AlGeLa (I41md) (at a pressure of 1.5 GPa) was studied in PBEsol (remark: doubtful), where its average DOS within approximately ±0.2 eV of the Fermi level equals 0.170 states/eV per atom.
B2 YZn (Pm-3m) was studied in PW91, where its average DOS within approximately ±0.2 eV of the Fermi level equals 1.140 states/eV per atom, its average electron speed at the Fermi level equals 2.923 10⁵ m/s, its Drude plasma energy ħω_p averaged over directions equals 4.149 eV and its ρ0λ averaged over transport directions equals 10.22 10⁻¹⁶ Ω m².
B2 MgAu (Pm-3m) (-1.6% uniaxial strain along [001]) was studied in PBEsol, where its average DOS within approximately ±0.2 eV of the Fermi level equals 0.272 states/eV per atom, its average electron speed at the Fermi level equals 13.07 10⁵ m/s, its Drude plasma energy ħω_p averaged over directions equals 8.837 eV, its free-carrier plasma energy in the ab plane equals 8.849 eV, its intraband plasma energy for polarisation parallel to the c axis equals 8.812 eV and its ρ0λ averaged over transport directions equals 8.691 10⁻¹⁶ Ω m².
Within vdW-DF, NW (P63/mmc) (using the NbN cell parameters) is found to have an average DOS within approximately ±0.2 eV of the Fermi level of 0.790 states/eV per atom and an average electron speed at the Fermi level of 3.919 10⁵ m/s.
Al2Si2Sr (P-3m1) was studied in r2SCAN, where its average DOS within approximately ±0.2 eV of the Fermi level equals 0.086 states/eV per atom.
Ga3Pt2 (P-3m1) was studied in AM05, where its average DOS within approximately ±0.2 eV of the Fermi level equals 0.222 states/eV per atom.
Within RPBE, Cu (ε_biax = +0.75% in the (001) plane) is found to have an average DOS within approximately ±0.2 eV of the Fermi level of 0.300 states/eV per atom, an average electron speed at the Fermi level of 11.17 10⁵ m/s, a Drude plasma energy ħω_p averaged over directions of 8.957 eV, a free-carrier plasma energy in the ab plane of 8.964 eV, an intraband plasma energy for polarisation parallel to the c axis of 8.941 eV and a ρ0λ averaged over transport directions of 6.940 10⁻¹⁶ Ω m². As measured, unstrained Cu (Fm-3m) has a plasma energy of 8.8 eV (Drude fit to optical data), a plasma energy of 9.3 eV (bulk) and a plasma energy of 8.88 eV (Drude fit to measured dielectric function).
Within r2SCAN, C2NbSi (P-4m2) is found to have an average DOS within approximately ±0.2 eV of the Fermi level of 0.670 states/eV per atom, an average electron speed at the Fermi level of 3.345 10⁵ m/s, a Drude plasma energy ħω_p averaged over directions of 4.614 eV, a free-carrier plasma energy in the ab plane of 4.938 eV, an intraband plasma energy for polarisation parallel to the c axis of 3.887 eV and a ρ0λ averaged over transport directions of 9.918 10⁻¹⁶ Ω m².
Within r²SCAN+SOC, CaSb2Zn2 (P-3m1) is found to have an average DOS within approximately ±0.2 eV of the Fermi level of 0.019 states/eV per atom.
rock-salt TiC (Fm-3m) (+2.25% shear strain between [110] and [001]) was studied in PBEsol, where its average DOS within approximately ±0.2 eV of the Fermi level equals 0.151 states/eV per atom, its average electron speed at the Fermi level equals 5.403 10⁵ m/s, its Drude plasma energy ħω_p averaged over directions equals 3.630 eV, its ρ0λ averaged over transport directions equals 23.09 10⁻¹⁶ Ω m², its strain energy Es equals 2.621 meV/atom and its shear stress equals 3.816 GPa.
GeMoSi (P4/nmm) was studied in WC, where its average DOS within approximately ±0.2 eV of the Fermi level equals 0.131 states/eV per atom.
AlRu (P63/mmc) (using the AgAl cell parameters) was studied in PBEsol, where its average DOS within approximately ±0.2 eV of the Fermi level equals 1.188 states/eV per atom and its average electron speed at the Fermi level equals 3.178 10⁵ m/s.